Computed values

crystal & space group & case & functional & result & lab value \\
\hline
HO–Si–Si(O)–Cl surface dimer under +1.5% strain & - & - & VASP (PBE, half hole) & O 1s chemical shift -0.42 eV & - \\
hexagonal BaCu$_2$ & P6/mmm, hexagonal & (0001) facet & PBE & surface energy γ 0.70 J/m2 & - \\
hexagonal Ba$_2$Rh$_9$B$_6$ & P6/mmm, hexagonal & - & PBE & net magnetic moment μ 0.00 μB/atom & - \\
SnS, doped with 10^18.6 cm⁻³ Na, grown at 400 °C with anion share 0.9 & - & - & HSE (33% exact exchange) defect energies in mass action & log10 of the hole concentration in cm⁻³ 18.77; log10(compensating charge concentration [cm^-3]) 12.83; μ − μ$_{sat}$ -0.222 eV & - \\
hexagonal WMo$_3$Se$_8$ & P6$_3$/mmc, hexagonal & neutral vacancy on the Se sublattice (V$_{\mathrm{Se}}$), Se-rich & r2SCAN+rVV10 & ΔE$_f$ 3.02 eV & - \\
gamma-copper monobromide & - & - & HSE06 & theoretical band gap 2.20 eV & band gap 3.08 eV (cubic (Td), single crystal, direct) \\
monoclinic CuZr$_3$PS$_4$ & P2/m, monoclinic & - & r2SCAN & net magnetic moment μ 0.00 μB/atom & - \\
rhombohedral BaTa$_2$V$_2$O$_{11}$ & R$\bar{3}$m, rhombohedral & - & r2SCAN & cell volume per atom 15.7 Å³/atom & - \\
Hf2S & P63/mmc & (0001) surface & PET-MAD, on a structure that it relaxed and DFT didn't & MLIP adsorption energy E$_{ads}$ of H at the MLIP-relaxed geometry -1.14 eV & - \\
orthorhombic La$_2$Ni$_2$As & Cmcm, orthorhombic & - & r2SCAN+rVV10 & maximum atomic magnetic moment μ$_{max}$ 0.14 Bohr magnetons; magnetisation μ$_{0M}$ 0.06 T; absolute DOS spin polarization at E$_F$ 4 %; FM stabilisation energy against the most favourable competing order 13 meV per magnetic atom & - \\
orthorhombic Ba$_4$La$_2$Bi$_3$ & Fmmm, orthorhombic & - & PBE & formation energy from the elements -0.77 eV atom⁻¹ & - \\
orthorhombic CaThIr & Pnma, orthorhombic & (001) facet & r2SCAN+rVV10 & surface energy γ 1.02 J/m2 & - \\
SiS2 & I212121 & - & r2SCAN & formation energy from the elements -0.70 eV atom⁻¹ & SiS2 (Ibam): formation enthalpy -250 kJ/mol, or -0.88 eV/atom (298 K, thermochemical tables) \\
tetragonal KBe$_4$P$_3$ & P4/mmm, tetragonal & - & r2SCAN+rVV10 & net magnetic moment μ 0.00 μB/atom & - \\
tetragonal CsRbH$_2$ & P4/mmm, tetragonal & - & r2SCAN+rVV10 & density 3.75 g/cm^3; ΔE vs. competing phases 17 meV per atom; cohesive energy 1.84 eV atom⁻¹ & - \\
rhombohedral LiBiO$_2$ & R$\bar{3}$m, rhombohedral & - & r2SCAN+rVV10 & net magnetic moment μ 0.00 μB/atom & - \\
rock salt calcium monotelluride & Fm$\bar{3}$m, cubic & - & r2SCAN+rVV10 & density 4.35 g/cm^3; cohesive energy 4.29 eV atom⁻¹ & density 4.33 g/cm³ (B1), cohesive energy 662 kJ/mol (heats of formation) \\
tetragonal ZnPoO$_3$ & P4mm, tetragonal & - & r2SCAN+D4 & cell volume per atom 13.0 Å³/atom & - \\
RbAl(SeO3)2 & R-3m & - & r2SCAN & formation energy from the elements -1.69 eV atom⁻¹ & - \\
tetragonal LaPt$_2$P$_2$ & P4/nmm, tetragonal & (112) facet & learned potential, on a structure that it relaxed and DFT didn't & E$_{ads}$(H) from an ML potential on its own relaxed geometry without DFT relaxation -0.28 eV; E$_{ads}$ of CH$_3$ (MLIP energy and geometry, no DFT relaxation) 0.15 eV; E$_{ads}$(H) − E$_{ads}$(CH$_3$) (ML potential energies and geometry, not DFT-relaxed) -0.43 eV & - \\
tetragonal NaTe$_2$O$_4$Cl & P4/mmm, tetragonal & - & QSGW & theoretical band gap 2.62 eV & - \\
NdPS & Pnma & - & r2SCAN & Wulff-averaged surface energy 0.69 J/m2; proportion of the equilibrium particle surface occupied by the dominant facet type 36 %; flatness of the equilibrium crystal habit 1.18; crystal elongation from the Wulff construction 1.5; sphericity of the equilibrium crystal shape 0.85; E$_{form}$ (5 nm NP) -1.674 eV atom⁻¹ & - \\
monoclinic GdIBrCl & C2/m, monoclinic & - & r2SCAN+rVV10 & E$_{exfol}$ 15.4 meV Å⁻² & - \\
triclinic InSnF$_3$ & P$\bar{1}$, triclinic & - & optB86b-vdW & cell volume per atom 19.9 Å³/atom & - \\
rhombohedral La$_2$LuScO$_6$ & R3, rhombohedral & - & r2SCAN & net magnetic moment μ 0.00 μB/atom & - \\
NaLa16Cu15O16S16 & I-42m & - & HSE06 & cell volume per atom 17.2 Å³/atom & - \\
Pd2Pt3Ga & C2/m & - & r2SCAN & formation energy from the elements -0.29 eV atom⁻¹ & - \\
tetragonal MgZnCl$_4$ & I$\bar{4}$, tetragonal & - & r2SCAN & net magnetic moment μ 0.00 μB/atom & - \\
tetragonal Ir$_3$Zn & I4/mmm, tetragonal & - & r2SCAN & cell volume per atom 14.0 Å³/atom & - \\
orthorhombic La$_2$Al$_{12}$H & Amm2, orthorhombic & nonmagnetic calculation & r2SCAN & density 3.60 g/cm^3; cohesive energy 3.75 eV atom⁻¹; total DOS at the Fermi energy 0.478 per eV per atom & - \\
rhombohedral Ca$_3$Ni$_8$Ag & R$\bar{3}$m, rhombohedral & - & r2SCAN & density 6.45 g/cm^3; ΔE vs. competing phases 28 meV per atom; cohesive energy 3.97 eV atom⁻¹; total DOS at the Fermi energy 0.66 per eV per atom & - \\
tetragonal TlLaOF$_2$ & P4/nmm, tetragonal & - & vdW-DF-cx & theoretical band gap 2.22 eV & - \\